Crystal  Symmetry  Case  Theory  Remark  Result  lab value
NbRu4CuAl4  Amm2  neutral Ru-on-Al antisite (next to 6 Al, 2 Cu and 6 Ru), 40-atom cell  GGA-PBEsol  -  D(E) averaged from about 0.4 eV below to about 0.4 eV above EF 0.391 states/eV per atom  -
(010) AuGaS2 surface  Cc  16.8 Å film  HSE  -  theoretical band-gap energy 2.58 eV  -
(110) CaIn4Zn surface  Cmcm  13.0 Å film  r²SCAN  -  surface energy γ 0.56 J m⁻²  -
Al3Ti2Zn3  Pmmm  V(Al)× center (site 2 of 3), 32-atom cell, from the pure elements  MACE-MPA-0 (machine-learned potential)  -  ΔEf 1.95 eV  -
Rb2CuAgHfTe4  C222  -  r²SCAN  -  Hill shear modulus 12.36 GPa; Hill Young's modulus EH 31.32 GPa; mixing energy relative to Rb2Cu2HfTe4 and Rb2Ag2HfTe4 in the C222 structure -2.108 meV per atom; Poisson's ratio (Hill) 0.267; polycrystalline longitudinal sound velocity 2.625 km/s; isotropic aggregate VS 1.480 km/s  -
TaSi2  I4/mmm  -  r²SCAN  -  D(E) averaged from about 0.4 eV below to about 0.4 eV above EF 0.261 states/eV per atom  -
BeSiTe4Tl2  -  film with its surfaces parallel to the (100) planes, about 8 Å thick (on the ordered crystal's own axes), with Se for the outermost Te  HISS  -  E_vac − E_VBM 6.43 eV  -
NSnTi2  P63/mmc  Pb(Sn) center, 1 in 8  r²SCAN  -  substitutional energy 0.54 eV  -
NbS5TeW2  Cm  -  r2SCAN+D3(BJ)  -  D(E) averaged from about 0.2 eV below to about 0.2 eV above EF 0.328 states/eV per atom  -
CoMgPd6  P4/mmm  Ni(Pd) center (next to 4 Mg and 8 Pd), 1 in 24  GGA-PBEsol  -  cell length a 3.845 Å; unit-cell parameter c 7.674 Å; average distance from the dopant site to its 12 nearest neighbors 2.722 Å; lattice volume change on a per-atom basis -0.862 %  -
(10-11) B2CaPt6 surface  P6/mmm  3.6 Å film  r²SCAN  -  D(E) averaged from about 0.2 eV below to about 0.2 eV above EF 0.406 states/eV per atom  -
Rb2AuCuTe2  C2/m  (010) surface, 8.1 Å film  LDA  doubtful: it includes the strain energy of another functional's geometry  surface energy γ 0.31 J m⁻²  -
ZnTe (zinc telluride)  F-43m  Si(Zn) center, 1 in 16  TASK  -  theoretical largest eigenvalue gap in the neighborhood of the Fermi level 1.342 eV; theoretical electronic gap between occupied and empty levels 1.342 eV  undoped ZnTe (cubic, F-43m): band gap = 2.26 eV (300 K)
HfMn2O8W  Cmmm  -  r2SCAN+rVV10  not the ground state  magnetization M 0.67 μB per atom  -
Br3Hg2Te  P21/c  V(Hg)× center (4-fold site), 24-atom cell  PBE0  -  theoretical largest eigenvalue gap in the neighborhood of the Fermi level 2.777 eV; theoretical electronic gap between occupied and empty levels 2.777 eV  undoped Br3Hg2Te (P21/c): band gap = 2.03 eV (optical absorption edge)
NbCo5  F-43m  Zr substituting for Nb, 1 in 4  r²SCAN  -  D(E) averaged from about 0.4 eV below to about 0.4 eV above EF 1.106 states/eV per atom; spin polarisation of the electronic states near the Fermi level -59.88 %; net spin magnetization integrated over the cell 30.19 μB; maximum site-projected spin moment 1.812 μB  -
AuTe4Y5  -  film with its surfaces parallel to the (001) planes, about 9 Å thick (on the ordered crystal's own axes), with In for the outermost Y  optB88-vdW  -  D(E) averaged from about 0.2 eV below to about 0.2 eV above EF 0.397 states/eV per atom  -
Pd3In  P63/mmc  (0001) surface, 20.4 Å film  MS-PBEl  -  work function φ 4.72 eV  -
AgCuMnS4Si  I-4  -  GGA-PBEsol  -  ΔEf -0.47 eV per atom  -
RuB2  Pmmn  Ga substituting for B, 25% Ga  revTPSS  -  D(E) averaged from about 0.4 eV below to about 0.4 eV above EF 0.296 states/eV per atom  -
ordered In0.5Al0.5S  Ima2  -  HISS  -  theoretical band-gap energy 1.94 eV  -
RhInBi  F-43m  -  SG4  doubtful: it includes the strain energy of another functional's geometry  ΔEf -0.21 eV per atom  -
HfSiV  Fmmm  -  GGA-PBEsol  doubtful: it relaxed to a cell whose proportions differ from the given one's by over 8%  volume 15.6 Å^3/atom  -
BaNiO2  -  film with its surfaces parallel to the (100) planes, about 14 Å thick, with Se for the outermost O  vdW-DF-cx  doubtful  work function φ 3.50 eV  -
Au3In4La  P4/mmm  V(In)× center, 32-atom cell  r²SCAN  -  D(E) averaged from about 0.4 eV below to about 0.4 eV above EF 0.442 states/eV per atom  -
AuTa4  -  film with its surfaces parallel to the (001) planes, about 11 Å thick ({110} on the underlying cubic axes), with Mo for the outermost Ta  GGA-PBEsol  -  D(E) averaged from about 0.2 eV below to about 0.2 eV above EF 0.849 states/eV per atom  -
Sn2Se3 (tin sesquiselenide)  Cc  H(i)× center, 30-atom cell, Se-rich  r2SCAN+SOC  doubtful: it includes the strain energy of another functional's geometry  ΔEf 0.89 eV  -
SnGeBi2Te5  R3m  neutral Bi vacancy (site 2 of 2), 36-atom cell, from the pure elements  HSE  doubtful: it includes the strain energy of another functional's geometry  ΔEf 1.71 eV  -
Cs2Ge3Te5  C2/m  -  PET-OMat-S+D3(BJ) (machine-learned potential)  -  volume 37.5 Å^3/atom  -
F6TaTl  Fm-3m  -  HSE  -  theoretical band-gap energy 6.67 eV  -
beta-tellurium(VI) oxide  -  Mn(Te) center, 25% Mn  GGA-PBEsol  -  net spin magnetization integrated over the cell 1 μB; maximum site-projected spin moment 1.186 μB  -
Ge2Ni4Sc3Si2  Immm  -  r2SCAN+rVV10  -  D(E) averaged from about 0.4 eV below to about 0.4 eV above EF 0.471 states/eV per atom  -